Crystal	Space group	System	expt.	Method	Remark	Result
rock-salt niobium(IV) carbide	-	(100) surface	-	DFT (r2SCAN)	on (100), O next to Nb, H to C and Nb	barrier to splitting gaseous H2O in r2SCAN 0.10 eV; barrier to splitting adsorbed H2O in r2SCAN 0.67 eV; transition-state energy for splitting H2O in r2SCAN 0.1 eV
Ga2AlGe3As3O18	P312	-	-	DFT (r2SCAN)	-	bulk modulus 223 GPa
YCsTe2	P63/mmc	-	-	r2SCAN+rVV10	-	calculated band gap 1.61 eV
Pd4Ta3	P4/mmm	-	-	DFT (r2SCAN)	-	shear modulus 62 GPa; Young's modulus 170 GPa
In3GaN4	Pmn21	-	-	DFT (r2SCAN)	-	volume 14.4 Å³ per atom
nickel(IV) oxide	Pnnm	-	-	hybrid DFT (HSE06)	-	calculated band gap 0.58 eV
AlSc2Cu7Ba4O6	Imm2	-	-	DFT (r2SCAN)	-	net moment 0.00 μB per atom
IrBa3O6	P21/c	-	-	r2SCAN+rVV10	-	shear modulus 39 GPa; Young's modulus 104 GPa
OsNi30Si9	I4/m	(211) surface	-	RPBE	-	adsorption energy of whole N2 in RPBE -0.54 eV
Ta4Cu2O11	C2/c	-	-	the study of doping limits (r2SCAN, against HSE06's band edges)	-	p-type doping limit above the valence-band top 0.60 eV; n-type doping limit below the conduction-band bottom 2.02 eV; lower doping limit 0.60 eV
GaLi3C3	P-3m1	-	-	r2SCAN+rVV10	-	bulk modulus 61 GPa
HoVO4	I41/amd	-	bulk modulus 143 GPa (powder, high-pressure X-ray diffraction in argon)	r2SCAN+rVV10	-	bulk modulus 153 GPa